According to AM05, La₂CoGe [R3m] has a N(E) within ~0.2 eV of EF of 0.973 states/eV per atom and an avg. Fermi velocity vF of 2.014 10⁵ m/s.
At the r2SCAN level, AlN [P42/mnm] (-2% biaxial strain in the (110) plane) (remark: without LO-TO splitting) shows a top zone-centre optical mode of 868 1/cm. Experiment gives AlN (F-43m) a highest zone-centre phonon of 646 cm⁻¹ (film, infrared spectroscopic ellipsometry).
According to LDA, Rb₂CaCl₂I₂ [I4/mmm] (at 3 GPa) has a V/N of 31.4 A^3/atom.
At the HSE06 level, Ca₃LaAl₈ [P3m1] (remark: doubtful: it includes the strain energy of another functional's geometry) shows an E_form of -0.37 eV atom⁻¹.
At the r2SCAN level, CoGa₂Se₄ [I4̄2m] (+1.5% biaxial strain in the (001) plane, other dimensions held) shows a magnetization M of 0.00 Bohr magnetons per atom.
According to rVV10, FrInTe2 [P63/mmc] has a calculated bandgap energy of 0.18 eV.
At the PBEsol level, BaCa₂Mg [P4/mmm] (remark: without LO-TO splitting) shows a top zone-centre optical mode of 188 1/cm.
At the PBEsol level, Mg5SSe4 [Immm] shows a calculated Eg^dir of 1.782 eV.
According to r²SCAN+D3(BJ), Li3SbS4 [I-42m] has an E_form of -1.06 eV atom⁻¹.
According to r2SCAN, NbZr3C2N2 [Cmmm] (on the lattice of HfZr3C2N2) has an average nearest-neighbor distance of 2.302 Å and an average distance from the Nb site to its 6 nearest neighbors of 2.290 Å.
According to PBEsol, VPbO2 [R-3m] (-2% uniaxial strain along [11-20]) has a frequency of the lowest Γ-point optical mode (negative values denote imaginary frequencies) of 32.54 1/cm.
According to HSE06, Fe₃Co₄Ge [P4/mmm] (at 2 GPa) has a V/N of 11.7 A^3/atom.